Computed values

YLu₃Ni₄Sb₄ (P4̄3m), at p = 9 GPa by HSE03 → calculated energy gap 0.30 eV
Mo₂CuNiAl₈ (P4/mmm), -1.2% isotropic strain within the (100) plane by PET-MAD-S 1.6 (machine-learned potential) → strain energy per atom 2.665 meV per atom, average in-plane normal stress (+ tensile, − compressive) -2.100 GPa
LiAuTaCl₆ (R3), -3% strain along [11̄00], no Poisson relaxation by DFT (LDA) (remark: doubtful: the average over energy may be far from the value at the Fermi level itself, and can even change the other way) → density of states N(E) averaged over approximately E_F ± 0.2 eV 0.607 states/eV per atom
ordered SrHf₀.₅Ti₀.₅O₃ (Amm2), -0.8% isotropic strain within the (001) plane by DFT-PBEsol (remark: doubtful) → m_h* (harmonic average over directions) 1.317 m₀
In₄Al₂N₅P (Cm) by DFT-PBEsol → calculated energy gap 0.00 eV
ordered PbS₀.₅Se₀.₅ (R3̄m) by rev-vdW-DF2 → average volume per atom 27.9 A^3/atom
wurtzite CdSe, under uniaxial strain of +3% in the [0001] direction by PBE+D3 → average volume per atom 28.9 A^3/atom; vs experiment: unstrained CdSe (P63mc): volume 28.05 Å³/atom (diffraction)
Ti₂AuCuSi₄ (P4̄m2) by PET-MAD-S 1.6 (machine-learned potential) → elastic stiffness c44 84.67 GPa
HfTaNi₆ (P6̄m2), (112̄0) biaxial strain, ε_∥ = +2%, ε_⊥ = 0 by DFT-PBEsol → mean nearest-neighbour (NN) spacing 2.507 angstrom, shortest Ta–X distance (X in the first shell) 2.566 angstrom, d_max from Ta to its first coordination shell 2.657 angstrom
Li₂NbBiO₆ (R3), +1.5% isotropic strain within the (0001) plane by DFT-PBEsol → average volume per atom 12.1 A^3/atom
Zr₂CO (P4/mmm) by DFT-PBEsol → elastic stiffness c13 87.95 GPa, elastic stiffness c33 544.1 GPa, elastic stiffness c44 105.9 GPa, isotropic Poisson ratio (VRH) 0.254, longitudinal sound speed in the polycrystalline material 7.689 km s⁻¹, transverse wave speed c_T in a polycrystalline solid 4.418 km s⁻¹
GaB3SbAs3 (Ima2), Cm order with 42% unlike pairs by MACE-MPA-0 (machine-learned potential) → ΔE_f 0.20 eV per atom
ordered Ga₄Sn₀.₅Ge₀.₅O₈ (P1̄) by PBEsol+D3 → m_h* (harmonic average over directions) 3.042 m₀
BiInSe₂Te (R3m) by vdW-DF-C09 → calculated min. direct gap 0.521 eV
PtPdGe₂ (P2₁/m), under uniaxial strain of -1.5% in the [010] direction by DFT-PBEsol → d_max from Pd to its first coordination shell 2.985 angstrom, mean lateral strain ε_lat 0.601 %
AgCrZrS₄ (P2/m) by DFT-PBE → density ρ 4.354 g/cm3, mean nearest-neighbour (NN) spacing 2.492 angstrom, a 6.126 angstrom, b-axis lattice constant 3.609 angstrom, unit cell dimension c 6.547 angstrom, conventional-cell β 92.01 deg